With MACE-MPA-0 (machine-learned potential), we obtain for Co1 Ni2 Si6 [Immm] (-1.5% biaxial strain in the (001) plane) a mean atomic volume of 13.0 Å³ per atom.
Calculations on vacancy-ordered double perovskite cesium hexachlorostannate with rVV10 (remark: without LO-TO splitting) yield a highest Γ-point phonon frequency of 277 cm⁻¹. Experiment gives it a highest zone-centre phonon of 308 cm⁻¹ (vacancy-ordered double perovskite, powder, Raman spectroscopy).
Calculations on Pb3S2Se [P-3m1] (-0.8% biaxial strain in the (0001) plane) with HSE06 hybrid DFT yield a computed bandgap of 0.32 eV.
Calculations on Pt1 S4 Zr1 [P2/m] (-2% biaxial strain in the (100) plane) with PBE+D3(BJ) yield a first-shell S bond distance (max.) of 2.538 Å and a lattice strain perpendicular to the (100) planes of 1.642 %.
Calculations on a sheet of WSSe with PBE+SOC (remark: doubtful) yield an ionization potential (IP) of 4.82 eV.
With GFN1-xTB (tight binding), we obtain for Ga2 In1 N3 [C222] a lowest zone-center optical phonon frequency (negative if imaginary) of 84.69 cm⁻¹.
With DFT (PBEsol), we obtain for HfTi3O8 [Immm] (+2.25% biaxial strain in the (001) plane) a hole conductivity effective mass (directional harmonic mean) of 2.260 m0, a strain energy of 19.34 meV per atom and a ⟨σ_∥⟩ (tension positive) of 12.48 GPa.
With DFT (PBEsol), we obtain for Rb3Ge3Br2ClI6 [Cm] (+1.5% biaxial strain in the (001) plane) a mean atomic volume of 37.3 Å³ per atom.